First-principles data

Within r2SCAN, MgHg2CoO4 (Cm) is found to have a volume of 14.1 Å^3/atom.
Within LDA, Ga2AlBAs4 (R3m) is found to have a volume of 20.0 Å^3/atom.
monoclinic PtTiSi₂ (Pm, monoclinic) was studied in PBEsol, where its volume equals 15.2 Å^3/atom.
Within r2SCAN, Hf3Nb3C4 (P3m1) is found to have a volume of 14.3 Å^3/atom.
Within PET-OMAD-S (machine-learned potential), monoclinic AlGaN₂ (P2/m, monoclinic) is found to have a volume of 8.9 Å^3/atom.
Within MACE-MPA-0 (machine-learned potential), trigonal GeSi₅C₆ (P3m1, trigonal) is found to have a volume of 10.8 Å^3/atom.
Within MEAM (force field), 24R-silicon carbide (R3m, rhombohedral) (under biaxial strain of +1% in the (0001) plane) is found to have a volume of 10.5 Å^3/atom. Experimentally, unstrained SiC (24-layer polytype, R3m) has a volume of 10.37 Å³/atom (diffraction).
Within PBEsol, NaLiNb2O6 (R3) (+2.4% biaxial strain in the (0001) plane) is found to have a volume of 11.7 Å^3/atom.
Within PBEsol, hexagonal SnGe (P6₃mc, hexagonal) is found to have a volume of 28.5 Å^3/atom.
orthorhombic zirconium titanate (Pmma, orthorhombic) was studied in PBE, where its volume equals 13.1 Å^3/atom.
Within PBE+D3(BJ), triclinic Pt₂SSe₃ (P-1, triclinic) is found to have a volume of 19.2 Å^3/atom.
cubic CuPb₂TeO₆ (Fm-3m, cubic) was studied in MACE-MPA-0 (machine-learned potential) (remark: doubtful: it relaxed to a cell whose proportions differ from the given one's by over 8%), where its volume equals 13.6 Å^3/atom.